DFT results

NaH₂OCl (space group Cmcm, no. 63) was studied in DFT-PBEsol, where its cell length a equals 7.944 Å, its cell parameter along the b axis equals 8.366 Å, its unit-cell parameter c equals 8.267 Å, its volumetric mass density equals 1.849 g/cm^3, its average nearest-neighbor distance ⟨dNN⟩ equals 1.490 Å and its shortest center-to-vertex distance in the O coordination polyhedron equals 0.995 Å.

Within DFT-r2SCAN, BiO2 (space group I41/amd) is found to have a density of states within about 0.4 eV of the Fermi energy of 0.283 states/eV per atom and a ΔE vs. fluorite phase of -59.35 meV per atom.

V₃CrO₈ (space group C2/m, no. 12) ((100) in-plane biaxial strain of -1.5%) was studied in DFT-PBE, where its largest O–ligand distance in the first coordination shell equals 1.958 Å and its strain component in the direction normal to (100) equals 1.793 %.

ZrTiSi₂ (space group Cmmm, no. 65) was studied in DFT-PBEsol (remark: doubtful), where its density of states within about 0.2 eV of the Fermi energy equals 0.515 states/eV per atom.

Within DFT-PBEsol, La2YLuO6 (space group P3m1) (-3% biaxial strain in the (0001) plane, other dimensions held) is found to have an average nearest-neighbor distance ⟨dNN⟩ of 2.265 Å, a shortest center-to-vertex distance in the Lu coordination polyhedron of 2.160 Å and a largest Lu–ligand distance in the first coordination shell of 2.164 Å.

W3MoSe8 (space group Imm2) (+0.5% biaxial strain in the (001) plane) was studied in r2SCAN+rVV10, where its hole effective mass mh* harmonically averaged over directions equals 0.820 m_0.

Within PET-OMat-S (machine-learned potential), MnRhLi₂ (space group Fm-3m, no. 225) (pressurized to 3 GPa) is found to have a cell volume per atom of 12.7 Å³/atom.

A sheet of In5GaSe6 was studied in rVV10 (remark: doubtful), where its E_vac − E_CBM equals 4.70 eV.

Within DFT-PBE, Ta₂VSi₆ (space group C222, no. 21) is found to have an E_form of -0.46 eV/atom.

Within SevenNet-l3i5 (machine-learned potential), vanadium monocarbide (space group Fm-3m, no. 225) (in the TaC lattice) is found to have a Hill shear modulus of 86.27 GPa, an isotropic Young's modulus in the Voigt–Reuss–Hill (VRH) scheme of 193.2 GPa, a single-crystal elastic constant C11 of 188.1 GPa, a single-crystal elastic constant C12 of 32.98 GPa, a single-crystal elastic constant C44 of 92.64 GPa and a VRH Poisson's ratio of 0.120. Experimentally, unstrained VC (B1, Fm-3m) has a Young's modulus of 434 GPa. Experimentally, unstrained VC (Fm-3m) has a shear modulus of 163 GPa (polycrystal, 298 K) and a Poisson's ratio of 0.22 (298 K).

InGa₃Al₂N₆ (space group Cm, no. 8) ((010) in-plane biaxial strain of +1.5%) was studied in PET-OMat-S (machine-learned potential), where its cell volume per atom equals 12.3 Å³/atom.

Sr₂FeVO₆ (space group P4/mmm, no. 123) (pressurized to 16 GPa) was studied in DFT-PBEsol, where its cell length a equals 3.727 Å, its unit-cell parameter c equals 7.358 Å, its volumetric mass density equals 6.141 g/cm^3, its average nearest-neighbor distance ⟨dNN⟩ equals 1.991 Å, its shortest center-to-vertex distance in the O coordination polyhedron equals 1.817 Å and its largest O–ligand distance in the first coordination shell equals 1.864 Å.

Within PBE+D3(BJ), CdI2-type hafnium disulphide ((0001) in-plane biaxial strain of -1.2%) is found to have a frequency of the lowest Γ-point optical mode (negative values denote imaginary frequencies) of 153.9 cm⁻¹, a ⟨ε∞⟩ of 9.455 and a long-wavelength refractive index n∞ averaged over polarisation directions of 3.075. As measured, unstrained HfS2 (CdI2 type, P-3m1) has an electronic permittivity of 5.3 (in the basal plane, 298 K, infrared reflectance). As measured, unstrained HfS2 (P-3m1) has a refractive index of 2.49.

Within r2SCAN+rVV10, GaAsS₂Se₂ (space group Pm, no. 6) (in the GaVS₂Se₂ lattice) is found to have a density of states within about 0.2 eV of the Fermi energy of 0.402 states/eV per atom.

Within HSE06@PBE, Ga₂AlN₃ (space group P6₃mc, no. 186) is found to have a calculated band gap of 3.83 eV. When Ga2AlN3 (alloy, P63mc) is measured, the band gap is 4.09 eV (film, photoluminescence peak).

Within rev-vdW-DF2, Mo₄SSe₇ (space group Pm, no. 6) ((001) in-plane biaxial strain of +0.75%) is found to have a largest Se–ligand distance in the first coordination shell of 2.554 Å and a strain component in the direction normal to (001) of -0.387 %.

zinc telluride was studied in B3LYP, where its calculated band gap equals 2.22 eV. As measured, it has a band gap of 2.2 eV (sphalerite).

Within GFN1-xTB (tight binding), zinc-blende boron phosphide (space group F-43m, no. 216) ((110) in-plane biaxial strain of +1.2%) is found to have a calculated minimum direct band gap of 2.992 eV. Measurements on BP (F-43m) find a smallest direct gap of 4.25 eV (film, photo- and electroreflectance).

NbMnC (space group Pnc2, no. 30) (uniaxial strain ∥ [001]: +2.4%) was studied in SevenNet-0 (machine-learned potential), where its strain energy per atom equals 2.200 meV per atom and its uniaxial tensile stress (negative in compression) equals 2.643 GPa.

Within DFT-PBE, CdFeO₂ (space group P4/mmm, no. 123) is found to have a calculated band gap of 0.00 eV.

GeSi₇ (space group Pmm2, no. 25) was studied in PET-OMat-S (machine-learned potential), where its frequency of the lowest Γ-point optical mode (negative values denote imaginary frequencies) equals 112.4 cm⁻¹.

Na₃Cu₅O₄ (space group Cm, no. 8) was studied in GW (G0W0@PBE), where its calculated minimum direct band gap equals 1.904 eV.

SnReTe₄ (space group P-6m2, no. 187) was studied in DFT-PBE, where its density of states within about 0.2 eV of the Fermi energy equals 0.675 states/eV per atom.

Within WC, Cs₂SnGeBr₆ (space group P4/m, no. 83) is found to have a hole effective mass mh* harmonically averaged over directions of 0.056 m_0.

HfZrSnO6 (space group P3m1) (at 7.5 GPa) was studied in DFT (LDA), where its electron effective mass equals 0.74 m_0.

Within DFT-r2SCAN, cesium fluorosilicate (space group Fm-3m, no. 225) (in the Tl₂SiF₆ lattice) is found to have a frequency of the lowest Γ-point optical mode (negative values denote imaginary frequencies) of 90.76 cm⁻¹, a ⟨ε∞⟩ of 2.131, a long-wavelength refractive index n∞ averaged over polarisation directions of 1.460 and an optical birefringence (extraordinary minus ordinary) of 0.000. Experimentally, unstrained Cs2SiF6 (Fm-3m) has a refractive index of 1.3847 (at 589 nm).

Within DFT-PBEsol, MgHg3O4 (space group P3m1) is found to have a cell volume per atom of 15.7 Å³/atom.

CoPd (space group Pm, no. 6) ([001], [010] shear strain component = +6.75%) was studied in DFT-PBE, where its density of states within about 0.2 eV of the Fermi energy equals 1.003 states/eV per atom, its spin polarisation of the electronic states near the Fermi level equals -72.35 % and its largest on-site spin moment equals 1.928 μB. In the lab, unstrained CoPd (alloy, Fm-3m) shows an ordered moment of 2 μB (for Co, neutron diffuse scattering).

Within DFT-PBEsol, BaCd2Sb2 (space group P-3m1) (remark: without LO-TO splitting) is found to have a highest optical phonon frequency at Γ of 139 cm⁻¹.

beta-AlCo was studied in optB88-vdW, where its calculated band gap equals 0.00 eV. In the lab, it shows a band gap of 0 eV (metallic, no gap).

Ge2STe (space group P4/mmm) was studied in DFT-r2SCAN, where its frequency of the lowest Γ-point optical mode (negative values denote imaginary frequencies) equals -176.7 cm⁻¹.

BaAl₂HfO₆ (space group P4/mmm, no. 123) was studied in DFT-r2SCAN, where its cell volume per atom equals 10.4 Å³/atom.